Simulation summary

HSE gives Mo5Te7Se3 [Cm] a calculated band gap of 1.27 eV. HSE gives 10H-ZnS [P6$_3$mc] a calculated least direct gap of 3.39 eV. Experimentally, ZnS (zincblende, F-43m) has a band gap of 3.8 eV (direct). r²SCAN gives monoclinic Mn$_4$As$_3$O [Pm] a largest atomic moment of 3.53 μB, a magnetisation of 0.00 T, a size of the spin polarisation at Fermi level of 0.0 % and a lead of parallel spins over the best other order of -55 meV per magnetic atom. r2SCAN+U gives Bi2MnFeO6 [Pc] a largest atomic moment of 3.85 μB, a magnetisation of 0.00 T and a lead of parallel spins over the best other order of -95.8 meV per magnetic atom. r²SCAN predicts that hexagonal U$_3$Rh$_2$HgZn$_3$ [P$\bar{6}$2m] has a volume of 20.0 Å³/atom. r²SCAN gives tetragonal CaMnGa$_2$Ge [P4/nmm] a magnetic moment of 0.00 μB/atom. r2SCAN+rVV10 predicts that triclinic NbSe$_2$Cl$_2$ [P$\bar{1}$] has a formation energy of -1.17 eV/atom. r²SCAN gives tetragonal MnOF [I4$_1$/a] a density of 4.39 g/cm³, an energy above competing phases of 39 meV/atom and a cohesive energy of 4.73 eV/atom. r2SCAN+rVV10 predicts that CsDyS2 [P63/mmc] has a density of 5.24 g/cm³ and an energy above competing phases of -153 meV/atom. r2SCAN+rVV10 predicts that hexagonal LiMgC$_2$N [P6$_3$mc] has a formation energy of -0.28 eV/atom. r2SCAN+rVV10 predicts that NiB [Cmcm] has a formation energy of -0.26 eV/atom. In experiments on NiB (Cmcm), the formation enthalpy is -46 kJ/mol (quoted from thermochemical reference data). r²SCAN predicts that orthorhombic Co$_9$Pt [Amm2] has a formation energy of -0.01 eV/atom. GGA-PBE predicts that monoclinic NaZnZr$_2$F$_{11}$ [C2/m] has a calculated band gap of 5.98 eV. r²SCAN predicts that rhombohedral VW$_2$C$_3$ [R$\bar{3}$m] has a formation energy of -0.27 eV/atom. r2SCAN+rVV10 gives orthorhombic LiBaI$_3$ [Imma] a density of 4.74 g/cm³, an energy above competing phases of 61 meV/atom and a cohesive energy of 3.38 eV/atom. GGA-PBE predicts that hexagonal PdBi [P6/mmm] has a volume of 23.8 Å³/atom. Measurements on PdBi (P63/mmc) find a volume of 22.04 Å³/atom (diffraction). r²SCAN gives Ba3CaTa2O9 [P-3m1] a formation energy of -3.35 eV/atom. r²SCAN predicts that CuAu-type CuGaS$_2$ has a volume of 18.6 Å³/atom. In experiments on CuGaS2 (I-42d), the volume is 18.72 Å³/atom (diffraction). r²SCAN predicts that ScHfW2B6 [Amm2] has a shear modulus of 240.4 GPa and a Young's modulus of 561 GPa. r²SCAN predicts that tetragonal MnTi$_4$N$_5$ [I4/mmm] has a magnetic moment of 0.00 μB/atom. PBEsol+DMFT at 600 K with J = 0.3 eV and a fixed double counting, paramagnetic gives hexagonal NbVSe$_4$ [P$\bar{6}$m2] (j: 0.3, double counting: fixed, kelvin: 600) a paramagnet's gap by DMFT of 0.0 eV, a mass enhancement by DMFT of 1.3, an electronic heat capacity coefficient γ by DMFT, per formula unit of 22.0 mJ/(mol K²), a paramagnet's largest lasting local moment along one axis by DMFT of 0.4 μB and a largest instantaneous local moment along one axis by DMFT of 1.70 μB. r²SCAN gives CsNa3Th2F12 [P-3] a shear modulus of 16.8 GPa and a Young's modulus of 45 GPa. GW (G0W0@r2SCAN) predicts that tetragonal CsTaF$_6$ [P4$_2$/mcm] has a calculated band gap of 11.33 eV. HSEsol gives monoclinic InAlP$_2$ [Cm] a magnetic moment of 0.00 μB/atom. r2SCAN+rVV10 gives trigonal Tl$_2$Zr(BO$_3$)$_2$ [P$\bar{3}$] a shear modulus of 23 GPa and a Young's modulus of 56 GPa. r²SCAN gives tetragonal NaCu$_2$CmF$_8$ [I422] a calculated least direct gap of 1.89 eV. r²SCAN predicts that tetragonal Cu$_3$AsS$_4$ [I$\bar{4}$2m] has a formation energy of -0.28 eV/atom. In the lab, Cu3AsS4 (enargite, Pmn21) shows a formation enthalpy of -179 kJ/mol (298.15 K). r2SCAN+D4 gives rhombohedral LiNbBr$_6$ [R$\bar{3}$] an energy above competing phases of 37 meV/atom. r2SCAN+D4 predicts that triclinic LuMoO$_4$(IO$_3$) [P$\bar{1}$] has a formation energy of -2.00 eV/atom. r²SCAN gives Rb3CuF5 [Immm] (remark: the magnetic order is undecided) a magnetic moment of 0.11 μB/atom. r²SCAN predicts that tetragonal ScCdIn$_2$ [P4/mmm] has a shear modulus of 41 GPa and a Young's modulus of 102 GPa. r²SCAN gives Mn3GaN [Pm-3m] a density of 6.48 g/cm³, an energy above competing phases of -13 meV/atom, a cohesive energy of 3.87 eV/atom and a states at Fermi level of 0.52 per eV per atom.